Simulation summary

Formula; Symmetry; System; Method; Remark; Result; lab value
TiIrSi2; P21/m; +0.75% uniaxial strain along [001]; PBE; -; density of states within about 0.2 eV of the Fermi level 0.544 states/eV per atom; -
ordered Sc0.25Ga0.25Al0.5N; P-42m, no. 111; biaxially strained by -0.8% in the (001) plane; PBEsol; -; "energy relative to the unstrained cell 0.993 meV/atom; mean in-plane stress, positive in tension -1.655 GPa"; -
In6GeS; P-6m2, no. 187; at 1.5 GPa; PBE; -; density of states within about 0.2 eV of the Fermi level 0.417 states/eV per atom; -
HgSnSe2; R-3m, no. 166; -; PET-OMat-S (machine-learned potential); -; "elastic constant C44 4.06 GPa; Poisson's ratio (Hill average) 0.440; longitudinal speed of sound in a polycrystal 2.762 km/s; transverse speed of sound in a polycrystal 0.906 km/s; elastic Debye temperature 103.5 K"; -
B2 RuAl; Pm-3m, no. 221; biaxially strained by +1% in the (111) plane; CHGNet 0.3.0 (machine-learned potential); -; "energy relative to the unstrained cell 1.670 meV/atom; mean in-plane stress, positive in tension 2.055 GPa"; -
Cr3Si; Pm-3n; at 8 GPa; optB88-vdW; -; volume 11.1 Å³/atom; Cr3Si (Pm-3n) at ambient pressure: volume = 11.81 Å³/atom (diffraction)
AgCu2AuSn2; I4mm, no. 107; -; PBEsol; -; formation energy -0.05 eV/atom; -
La2BiSb3; Aem2, no. 39; biaxially strained by -3% in the (001) plane; PBEsol; -; volume 28.6 Å³/atom; -
ordered Sc0.6Ga0.4N; C2/m, no. 12; -; MACE-MPA-0 (machine-learned potential); -; volume 10.8 Å³/atom; -
In2AlNAs2; P3m1, no. 156; at 4.5 GPa; PBEsol; -; volume 20.4 Å³/atom; -
Cd2Zr2P3Cl3; C2/m, no. 12; +3% [001] uniaxial strain, lateral dimensions fixed; LDA; -; calculated band gap 0.58 eV; -
wurtzite GaP; -; +2.4% [11-20] uniaxial strain, lateral dimensions fixed; PBE; doubtful; static dielectric constant 12.8; unstrained GaP (zincblende, F-43m): static permittivity = 11.1 (298 K)
KYCuO3; Imm2; -; PBEsol; -; formation energy -1.93 eV/atom; -
YPb2TaO6; P4/mmm, no. 123; fixed ScPb2TaO6 cell; WC; -; calculated smallest direct gap 1.042 eV; -
TlCl; Fm-3m, no. 225; -; HSE06; -; calculated smallest direct gap 3.169 eV; TlCl (Pm-3m): smallest direct gap = 3.42 eV
ordered In0.5Ga0.5S; -; sheet, fixed InGaSe2 cell; PBEsol; without LO-TO splitting; highest zone-center phonon frequency 294 cm-1; -